Simulation summary

AlB2Ga2N5 in R3m by PBEsol => atomic volume 9.0 Å^3/atom
NiPt2Si3 in R3m by PET-OMat-S (machine-learned potential) => atomic volume 15.6 Å^3/atom
cubic perovskite NaNbO3 by PBEsol => atomic volume 12.3 Å^3/atom [expt.: volume 12.24 Å³/atom (diffraction)]
ScInTa2O8 in P2 by r2SCAN => atomic volume 11.9 Å^3/atom
Ni5ZnAl2 in Cmmm by PET-OMat-S (machine-learned potential) => atomic volume 11.6 Å^3/atom
HgMg4Se2Te3 in R3m by r2SCAN => atomic volume 31.0 Å^3/atom
O6Pb2WZn in I4/m by r2SCAN => atomic volume 12.8 Å^3/atom
GeBiSbSe4 in Pm, Pm order with 56% unlike pairs by r²SCAN+rVV10 => atomic volume 26.7 Å^3/atom